Co4N (tetracobalt nitride) (space group Pm-3m), +2% uniaxial strain along [111], other dimensions held by rSCAN → electronic DOS in a window of about ±0.2 eV centered on the Fermi energy 0.905 states/eV per atom, spin polarization near the Fermi level -78.32 %, largest atomic spin magnetic moment 2.085 μ_B; vs measured: Co4N (Pm-3m): ordered moment = 1.75 μB (film, for Co, 17 K, polarised neutron reflectivity at 0.5 T)
SrH2PbO2BrCl (space group Cm), +2% uniaxial strain along [100] by r²SCAN → E_strain 0.792 meV atom⁻¹, σ (uniaxial, tension positive) 0.671 GPa
BaY2Ag3 (space group P4/mmm) by DFT-LDA (remark: doubtful: it includes the strain energy of another functional's geometry) → ΔE_f -0.27 eV per atom
Si4C3Ge (space group Pmm2), at 3 GPa by DFT-LDA → V/N 11.9 Å^3/atom
2H-YCuO2 (space group P6_3/mmc) by GGA-PBEsol → bulk modulus 127 GPa
SrZn2P2 (space group P-3m1), at 3 GPa by GGA-PBEsol → a 3.999 Å, c 6.920 Å, theoretical density 4.856 g/cm3, average nearest-neighbour interatomic distance 2.521 Å, minimum first-shell distance around Zn 2.405 Å, distance from zinc to the furthest atom in its first coordination sphere 2.475 Å; vs measured: SrZn2P2 (P-3m1) at ambient pressure: a = 4.1 Å (powder, Guinier X-ray diffraction)
HfWGeSi3 (space group P4mm) by PET-OMAD-S (machine-learned potential) → G_VRH 110.7 GPa, VRH Young's modulus 271.1 GPa, single-crystal elastic constant C11 252.1 GPa, single-crystal elastic constant C12 125.9 GPa, single-crystal elastic constant C13 97.74 GPa, single-crystal elastic constant C33 332.6 GPa
CuGaSTe (space group I2_12_12_1) by r²SCAN → lowest zone-center optical phonon frequency (negative if imaginary) 59.97 1/cm
Cs2Y2MgZnSe6 (space group Amm2) by GGA-PBEsol → effective mass of electrons 0.55 m_e
ZnSnPAs (space group I2_12_12_1) by HSE → theoretical direct band gap 1.151 eV
NaGeP (space group R3m) by SCAN → ΔE_f -0.36 eV per atom
Ruddlesden-Popper Ba2ZrO4, +2.25% shear strain between [110] and [001] by HSE → theoretical electronic band gap 4.63 eV
Ca2PtAuP2 (space group P-6m2) by HSE → theoretical electronic band gap 0.00 eV
Hf2MnRh (space group P4/mmm), +0.8% uniaxial strain along [110] by GGA-PBEsol (remark: without LO-TO splitting) → ω_max(Γ) 239 1/cm
HgTe (space group F-43m), -1% uniaxial strain along [110] by GGA-PBEsol → V/N 34.5 Å^3/atom; vs measured: unstrained HgTe (F-43m): volume = 33.85 Å³/atom (diffraction)
MgLaAuGa (space group F-43m) by DFT-LDA → average Fermi velocity 6.621 10⁵ m/s